Computed values

| Compound | Space group | System | Theory | Remark | Result | measured |
|---|---|---|---|---|---|---|
| cubic Zr₃N₄ | - | Gd dopant on a Zr site, 1 out of 12 | r²SCAN0 | - | calculated gap between the highest occupied and lowest unoccupied levels 0.000 eV | - |
| Bi₄In₂Ba₃ | C2/m, no. 12 | - | DFT-r2SCAN | - | average bond length from Bi to its 3 closest atoms 3.171 Å | - |
| ZnMoTa₂ | P4/mmm, no. 123 | neutral Ta-on-Zn antisite, calculated in a cell of 32 atoms | DFT-r2SCAN | - | density of states within about 0.4 eV of the Fermi energy 0.525 states/eV per atom | - |
| AgCo₃Ir₂ (11-20) | P3m1, no. 156 | 4.0 Å thick film | DFT-PBEsol | - | average distance from each atom to its closest neighbor 2.399 Å; film thickness (nucleus to nucleus) 2.919 Å; shortest interatomic distance d_min 2.174 Å | - |
| Ga₂MnSe₄ | I-4, no. 82 | Ge dopant on a Ga site (site 2 of 2), x_Ge = 25% | DFT-r2SCAN | - | calculated maximum gap around the Fermi energy 0.224 eV; calculated gap between the highest occupied and lowest unoccupied levels 0.000 eV | undoped Ga2MnSe4 (defective chalcopyrite, I-4): band gap 2.67 eV (single crystal, 0 K, temperature-dependent optical absorption) |
| La₄Po₃Te | Pm-3m, no. 221 | - | DFT-PBEsol | - | density of states within about 0.4 eV of the Fermi energy 0.720 states/eV per atom; maximum phonon frequency at Γ (simulation cell) 139.3 cm-1; mixing energy relative to LaPo and LaTe in the Fm-3m structure 5.929 meV atom⁻¹ | - |
| Cu3Au-type Ni₃Pt | - | - | MEAM (force field) | - | cell volume per atom 12.0 Å^3/atom | - |
| Cu₂PtSc₄Mg | R-3m, no. 166 | - | PET-OMat-S (machine-learned potential) | - | compression modulus 80 GPa | - |
| CuAgIrY₃Mg₃ | P3, no. 143 | neutral missing Mg atom, calculated in a cell of 27 atoms | DFT-r2SCAN | - | density of states within about 0.4 eV of the Fermi energy 0.711 states/eV per atom | - |
| Heusler InAu₂Zr | Fm-3m, no. 225 | neutral interstitial H atom, calculated in a cell of 32 atoms | r²SCAN+D3(BJ)-ATM | - | density of states within about 0.4 eV of the Fermi energy 0.348 states/eV per atom | - |
| ordered Hg₀.₅Zn₀.₅Te | Pmn2₁, no. 31 | - | r²SCAN+rVV10 | - | enthalpy of formation -0.33 eV/atom | - |
| Al₃Ga₅Se₇S | P3m1, no. 156 | P dopant on a Se site (site 3 of 7), x_P = 14.3% | HSE06+D3(BJ) | doubtful | total spin magnetic moment of the cell 0.125 μ_B; largest single-site spin moment (m_max) 0.063 μ_B | - |